First-principles data

Crystal & Space group & Theory & V/N [Å^3/atom] & measured \\
\hline
Y5Al2Bi & I4/mcm & r²SCAN+rVV10 & 27.3 & - \\
GaGeO$_3$ & P2$_1$/c & HSE06 & 11.9 & - \\
Ag$_3$Sn$_2$Si$_3$P$_6$ & I$\bar{4}$3m & r²SCAN+rVV10 & 19.9 & volume = 19.60 Å³/atom (diffraction) \\
NaBa$_{15}$Sn$_8$Te$_{24}$ & P1 & HSEsol & 38.8 & - \\
LuRhSn & P$\bar{6}$2m & r2SCAN & 20.0 & - \\
Ag$_{16}$Al$_8$B$_8$OS$_{31}$ & P1 & B3LYP & 19.4 & - \\
Sr$_2$Au$_3$Sn & Pmm2 & r²SCAN+rVV10 & 25.7 & - \\
V$_2$Mn$_3$Ga & Cmmm & r2SCAN & 13.8 & - \\
Ca$_5$Ni$_2$Sb & I4/mcm & PBEsol & 26.1 & - \\
PdSi & P2$_1$3 & r2SCAN & 14.2 & PdSi (Pnma): volume = 14.51 Å³/atom (diffraction) \\
TlCu$_6$S$_4$ & I4/mmm & r2SCAN & 16.7 & - \\
ScCd$_3$ & P6$_3$/mmc & r²SCAN+rVV10 & 20.7 & volume = 21.05 Å³/atom (diffraction) \\
Ba$_5$Ag$_6$ & Cmmm & r2SCAN & 34.9 & - \\
GaBr & Cmcm & optB86b-vdW & 27.2 & - \\
monoclinic Rb$_2$MoO$_4$ & - & r²SCAN+rVV10 & 19.6 & volume = 20.24 Å³/atom (diffraction) \\
ZrO$_2$ & P4$_2$/nmc & HSE06 & 11.2 & volume = 11.16 Å³/atom (diffraction) \\
Hf$_7$Ti$_{16}$IrO$_{48}$ & P1 & r2SCAN & 11.4 & - \\
Sr$_2$Zn$_3$O$_5$ & Immm & HSE06 & 13.0 & - \\
ZrFeCo & Imma & r2SCAN & 14.4 & - \\
Ag$_2$InGaO$_4$ & P$\bar{3}$m1 & r2SCAN & 13.3 & - \\
In$_8$Tc(PF$_6$)$_7$F$_6$ & P1 & r2SCAN & 15.2 & - \\
Lu$_2$Te$_4$O$_{11}$ & C2/c & HSE06 & 14.3 & volume = 13.98 Å³/atom (293 K, diffraction) \\
Cu2BeSnS4 & I-42m & r2SCAN & 18.3 & - \\
Cu2Al2Se3S & C2 & r²SCAN+rVV10 & 20.5 & - \\
Nd$_5$Se$_4$ & R$\bar{3}$m & r2SCAN & 28.5 & - \\
LiCu$_{23}$Ta$_8$Se$_{32}$ & P$\bar{4}$2m & r²SCANh & 23.2 & - \\
Ca$_3$La$_3$Ge$_4$ & Amm2 & r2SCAN & 27.9 & - \\
Li3Ni4SbO8 & C2/m & r²SCAN+rVV10 & 9.2 & - \\
Ca6Hg5Tl & Immm & r²SCAN+rVV10 & 26.3 & - \\
GdHCl2 & P21/m & r²SCAN+rVV10 & 20.7 & - \\
K16Na16TiO3(TeO3)15 & P3 & r2SCAN & 17.6 & - \\
PtSb$_7$Te$_{16}$F$_{48}$ & P1 & r²SCAN+rVV10 & 17.9 & - \\